crystal  symmetry  case  functional  remark  result  experiment
TiO₂ (titanium dioxide)  P4₂/nmc, No. 137  -  DFT-r2SCAN  -  calculated smallest direct gap 2.933 eV  TiO2 (anatase, I41/amd): smallest direct gap 3.5 eV
antifluorite magnesium stannide  Fm3̄m, No. 225  -  DFT (LDA)  -  shear modulus (Hill average) 29.29 GPa; Young's modulus (Hill average) 73.47 GPa; elastic constant C11 83.77 GPa; elastic constant C12 32.81 GPa; elastic constant C44 32.15 GPa; Poisson's ratio (Hill average) 0.254  shear modulus 34.2 GPa (single crystal, isotropic average of measured single-crystal elastic constants), C11 82.4 GPa (300 K), C12 20.8 GPa (300 K), C44 36.6 GPa (300 K)
Co₂ZrSi₆  P3̄m1, No. 164  +2% (112̄0) biaxial strain, out-of-plane dimension fixed  DFT-PBEsol  -  density of states within about 0.2 eV of the Fermi level 0.315 states/eV per atom; energy relative to the unstrained cell 13.28 meV/atom; mean in-plane stress, positive in tension 6.903 GPa  -
VMoSSe₃  P3m1, No. 156  in the unit cell of WMoSSe₃  rVV10  doubtful  density of states within about 0.2 eV of the Fermi level 0.150 states/eV per atom; spin polarisation near the Fermi level -32.10 %; largest spin moment on one atom 0.930 μB  -
ZrNiP  P6̄2m, No. 189  -  SevenNet-l3i5 (machine-learned potential)  -  elastic constant C44 75.11 GPa; Poisson's ratio (Hill average) 0.378; longitudinal speed of sound in a polycrystal 5.870 km/s; transverse speed of sound in a polycrystal 2.603 km/s; elastic Debye temperature 358.9 K  -
Bi₃Sb₅  R3m, No. 160  sheared by +2.25% between the [0001] and [112̄0] axes  DFT-PBE  -  energy relative to the unstrained cell 1.169 meV/atom; shear stress 0.429 GPa  -
Ca₂TiSnO₆  P4/mmm, No. 123  -  DFT-r2SCAN  doubtful  mean electron effective mass 0.69 electron masses  -
CuZr  Cm, No. 8  -  PET-OMat-S (machine-learned potential)  -  volume 17 Å³ per atom  -